{"formula": "Co6ZrGe6", "sg": "P6/mmm", "case": "+0.8% biaxial strain in the (11-20) plane", "xc": "DFT (LDA)", "a-axis length [Å]": 4.972, "c lattice constant [Å]": 7.674, "density [g/cc]": 8.962, "⟨dNN⟩ [Å]": 2.419, "minimum distance from Co to its nearest neighbors [Å]": 2.389, "longest Co bond length in the first coordination shell [Å]": 2.579, "measured": "unstrained Co6ZrGe6 (P6/mmm): a = 5.061, c = 7.808 Å (diffraction), density 8.45 g/cm³"}
{"formula": "ZnMgSSe", "sg": "P3m1", "xc": "DFT-PBE", "a-axis length [Å]": 4.033, "c lattice constant [Å]": 6.640, "density [g/cc]": 3.563, "⟨dNN⟩ [Å]": 2.454, "minimum distance from Se to its nearest neighbors [Å]": 2.478, "longest Se bond length in the first coordination shell [Å]": 2.527}
{"formula": "SnPb3Se2Te2", "sg": "Pm", "xc": "DFT (r2SCAN)", "a-axis length [Å]": 4.600, "b-axis lattice constant [Å]": 4.461, "c lattice constant [Å]": 12.70, "density [g/cc]": 7.353, "⟨dNN⟩ [Å]": 2.997, "lattice angle β of the conventional cell [°]": 91.71}
{"formula": "ordered Sn0.5Si0.5O2", "sg": "C2", "case": "-3% uniaxial strain along [001]", "xc": "DFT-PBE", "a-axis length [Å]": 5.292, "b-axis lattice constant [Å]": 9.508, "c lattice constant [Å]": 8.727, "density [g/cc]": 3.189, "⟨dNN⟩ [Å]": 1.706, "minimum distance from Si to its nearest neighbors [Å]": 1.621}
{"formula": "FeTmGe3", "sg": "Pm-3m", "xc": "DFT-PBE", "a-axis length [Å]": 6.305}
{"formula": "Ti4CN3", "sg": "Cmmm", "case": "-2% biaxial strain in the (001) plane", "xc": "DFT (r2SCAN)", "a-axis length [Å]": 5.913, "b-axis lattice constant [Å]": 8.355, "c lattice constant [Å]": 3.046, "density [g/cc]": 5.419, "⟨dNN⟩ [Å]": 2.086, "minimum distance from Ti to its nearest neighbors [Å]": 2.076}
{"formula": "NbZrHf2O8", "sg": "Amm2", "xc": "DFT-PBEsol", "a-axis length [Å]": 3.560, "b-axis lattice constant [Å]": 7.124, "c lattice constant [Å]": 10.21, "density [g/cc]": 8.585, "⟨dNN⟩ [Å]": 2.057}
{"formula": "lithium zinc antimonide", "sg": "P6_3mc", "case": "-1.2% uniaxial strain along [010]", "xc": "DFT (LDA)", "a-axis length [Å]": 4.295, "c lattice constant [Å]": 7.013, "density [g/cc]": 5.703, "⟨dNN⟩ [Å]": 2.655, "minimum distance from Sb to its nearest neighbors [Å]": 2.617, "longest Sb bond length in the first coordination shell [Å]": 3.189, "measured": "unstrained LiZnSb (GaGeLi type, P63mc): density 5.222 g/cm³; unstrained LiZnSb (P63mc): a = 4.428, c = 7.154 Å (powder XRD)"}
{"formula": "Al3In3P2As4", "sg": "Cm", "case": "+0.8% biaxial strain in the (010) plane", "xc": "DFT-PBEsol", "a-axis length [Å]": 13.75, "b-axis lattice constant [Å]": 4.082, "c lattice constant [Å]": 11.71, "density [g/cc]": 4.396, "⟨dNN⟩ [Å]": 2.483, "minimum distance from As to its nearest neighbors [Å]": 2.458}
{"formula": "NiCrB3", "sg": "Cmcm", "xc": "DFT-PBE", "a-axis length [Å]": 3.027, "b-axis lattice constant [Å]": 17.53, "c lattice constant [Å]": 2.949}
{"formula": "MnCrCs2F10", "sg": "Pmc2_1", "xc": "PBE+U", "a-axis length [Å]": 5.612, "b-axis lattice constant [Å]": 8.135, "c lattice constant [Å]": 11.35}
{"formula": "LiSbSe2", "sg": "Cm", "case": "+1.5% biaxial strain in the (001) plane", "xc": "DFT (LDA)", "a-axis length [Å]": 5.701, "b-axis lattice constant [Å]": 5.698, "c lattice constant [Å]": 5.609, "density [g/cc]": 5.226, "⟨dNN⟩ [Å]": 2.622, "minimum distance from Sb to its nearest neighbors [Å]": 2.539}